When unstrained CaMoO4 (tetragonal scheelite, I41/a) is measured, the band gap is 4.5 eV (single crystal, optical absorption). We ran DFT-HSE06 on scheelite-type CaMoO4 (I41/a) (+1% biaxial strain in the (110) plane, other dimensions held) and found that its theoretical bandgap energy is 5.07 eV.